Computed values

GFN1-xTB (tight binding) predicts that SnPt4S3Se7 [P3m1, #156] has an atomic volume of 18.0 Å³/atom. r²SCAN gives OsRhPtNi [Pmmm, #47] (+3.6% biaxial strain in the (010) plane) an atomic volume of 14.0 Å³/atom. PBEsol predicts that Os2PO5 [I4_1/amd, #141] (-2% uniaxial strain along [001]) has an atomic volume of 11.4 Å³/atom. PBEsol predicts that RhSnTe [P2_1/c, #14] (at 1.5 GPa) has an atomic volume of 21.7 Å³/atom. PBEsol predicts that Mn2AuCuN [P4/mmm, #123] has an atomic volume of 11.9 Å³/atom. In the lab, CuNbO3 (C2/m) shows a volume of 13.54 Å³/atom (diffraction). r²SCAN predicts that CuNbO3 [R-3, #148] has an atomic volume of 11.4 Å³/atom. r²SCAN predicts that Ti8FeCo3In4 [P1, #1] (at 4 GPa) has an atomic volume of 16.1 Å³/atom. As measured, unstrained Y2Zn17 (R-3m) has a volume of 16.07 Å³/atom (diffraction). r²SCAN gives Y2Zn17 [R-3m, #166] (+2.4% biaxial strain in the (0001) plane) an atomic volume of 16.1 Å³/atom. r2SCAN+D3(BJ) predicts that CaSn2ZnO4 [Imm2, #44] has an atomic volume of 16.4 Å³/atom. PBEsol gives TaLi5Zn4 [P4/mmm, #123] an atomic volume of 14.9 Å³/atom. PBEsol predicts that Al3Se2S [C2/m] (C2/m order) has an atomic volume of 18.7 Å³/atom. HSEsol gives RhNiCu3Al5 [P4mm, #99] (-1% biaxial strain in the (100) plane) an atomic volume of 12.5 Å³/atom. rigid-ion Morse (force field) predicts that CaMgTi2O6 [Pmn2_1, #31] has an atomic volume of 10.7 Å³/atom. PET-OMat-S (machine-learned potential) gives MgCd2ZnTe4 [R3m, #160] (R3m order with 20% unlike pairs) an atomic volume of 34.2 Å³/atom. Experimentally, CaGa4O7 (C2/c) has a volume of 13.36 Å³/atom (diffraction). PET-OMAD-S+D3(BJ) (machine-learned potential) predicts that CaGa4O7 [C2/c] has an atomic volume of 13.3 Å³/atom. MACE-MPA-0 (machine-learned potential) gives HfAu4Cd [C2/m] an atomic volume of 19.0 Å³/atom. rev-vdW-DF2 predicts that In4AlN4Sb [R3m, #160] has an atomic volume of 17.5 Å³/atom. PBEsol predicts that Mo4Rh8Co3Ir [Cm, #8] has an atomic volume of 13.2 Å³/atom. PBEsol predicts that Hf2Pt2GaBi [Pmm2, #25] has an atomic volume of 20.6 Å³/atom. r²SCAN gives MgB2Te4 [I4/m, #87] an atomic volume of 26.7 Å³/atom. SevenNet-0 (machine-learned potential) gives Rh3Al [Pmmn, #59] an atomic volume of 14.1 Å³/atom. r2SCAN+rVV10 gives ordered Sn0.5Si4.5C [P3m1, #156] an atomic volume of 18.8 Å³/atom. vdW-DF3-opt2 predicts that SrCoHgGa2 [P4/mmm, #123] has an atomic volume of 21.3 Å³/atom. N12 gives CaHg3STe3 [Amm2, #38] an atomic volume of 34.8 Å³/atom.